DFT results

- TaIr7 (P-6m2), (10-11) surface: r²SCAN surface energy 2.78 J/m²
- lead tungsten oxide (P213, no. 198): r²SCAN bulk modulus 27 GPa [lab value: PbWO4 (scheelite, I41/a): bulk modulus 64 GPa (298 K, isothermal, K' fixed at 4, high-pressure X-ray diffraction)]
- Sc2HfGe4Se9 (P-1, no. 2), (-111) face, slab: large: the study of adsorption in HSE06+D4 (starting from r²SCAN+rVV10's structures) adsorption energy of CO by HSE06+D4 -0.75 eV
- Mn4GaAlC2 (P-6m2, no. 187), (10-11) face: r²SCAN surface energy 1.69 J/m²
- CuAl5Te8 (C2, no. 5): HSE calculated band gap 1.64 eV
- LiGeSeS (P1, no. 1): r²SCAN+D4 net magnetic moment 0.00 μB per atom
- HgCd11Zn11BeO24 (P1, no. 1): B3LYP net magnetic moment 0.00 μB per atom
- Na2Mg2NiGa4Al18Ti2O41 (Cm, no. 8): r²SCAN formation energy -2.97 eV per atom
- La16Ir15AsO48 (P1, no. 1): r²SCANh density 9.71 g/cm³, energy above competing phases 73 meV/atom
- CaPd2O5 (Pbam, no. 55): r²SCAN net magnetic moment 0.00 μB per atom
- Co5Pt4Ga3 (C2/m): r²SCAN calculated band gap 0.00 eV
- In7GeCAs7S32 (P1, no. 1): r²SCAN shear modulus 12 GPa, Young's modulus 30 GPa
- ScRu3Be2Al6 (P6/mmm, no. 191), (20-21) face: r²SCAN work function 4.43 eV
- Cs2HgSe (Fm-3m): HSE calculated least direct gap 2.66 eV, calculated band gap with spin-orbit coupling 2.27 eV
- BaMg3Sb3 (P63/mmc, no. 194), (0001) face: r²SCAN work function 3.19 eV
- Ba2CaSnTe4 (R-3m, no. 166): r²SCAN volume 38.2 Å³ per atom
- Sc4In2O9 (P-3c1, no. 165): r²SCAN formation energy -3.15 eV per atom
- Nb4O5 (P42/nmc, no. 137): r²SCAN density 7.02 g/cm³, energy above competing phases 14 meV/atom, cohesive energy 6.85 eV/atom
- Rb2Ba22Si8O39 (P4/m, no. 83): r²SCAN density 5.52 g/cm³, energy above competing phases 31 meV/atom, cohesive energy 5.81 eV/atom
- K2SrTa2O7 (I4/mmm): r²SCAN density 6.16 g/cm³, energy above competing phases -44 meV/atom, cohesive energy 6.28 eV/atom
- NaPtGa2 (Pnma, no. 62), (201) face: r²SCAN+rVV10 work function 2.65 eV
- ScCo2B2 (I4/mmm, no. 139): r²SCAN shear modulus 139 GPa, Young's modulus 334 GPa
- Ba3O2(O2) (P63mc, no. 186): r²SCAN calculated band gap 2.54 eV
- MgBeF4 (Ia-3d, no. 230): r²SCAN formation energy -3.52 eV per atom
- La2MgSnO6 (R-3, no. 148): a hybrid's calculation of manganese's light (HSE06 ΔSCF on r²SCAN+U's structure, scaled to measurement) energy of Mn²⁺'s emission 1.65 eV
- Na2CdSiSe4 (I-42m, no. 121): HSE06+D3 volume 26.6 Å³ per atom
- Ta7Nb2InS2 (P4/mmm, no. 123): r²SCAN density 11.99 g/cm³, cohesive energy 6.76 eV/atom, states at Fermi level 0.77 per eV per atom
- SrB2S4 (R-3): r²SCAN density 2.49 g/cm³, energy above competing phases 13 meV/atom, cohesive energy 4.80 eV/atom
- Ta5Ge3 (I4/mcm): r²SCAN net magnetic moment 0.00 μB per atom
- K3NiS2 (R-3c, no. 167): r²SCANh (remark: the magnetic order is undecided) net magnetic moment 0.17 μB per atom
- TlAgV2O4(PO4)2 (P-1, no. 2): HSE calculated band gap 2.29 eV
- TiMo3N4 (P63mc, no. 186), dilute O solute: r²SCAN heat of solution of O on N's site -2.61 eV, heat of solution of O on N's site at saturation 0.98 eV, change of volume by one atom of O on N's site 1.2 Å³